compound  symmetry  method  result  observed
MnHfBr6  R-3  PET-OMat-S (machine-learned potential)  C44 16.82 GPa; largest normal-mode wavenumber at the simulation cell's Brillouin-zone center 213.3 cm-1; Hill-averaged Poisson ratio 0.183; polycrystalline longitudinal sound velocity 2.757 km/s; S-wave velocity of the polycrystalline material 1.718 km/s; θD^el 181.2 K  -
cesium hexachloroplatinate (Cs2PtCl6)  Fm-3m  hybrid DFT (HSE06)  calculated lowest direct band-gap energy E_dir 3.599 eV  optical gap 2.16 eV (powder)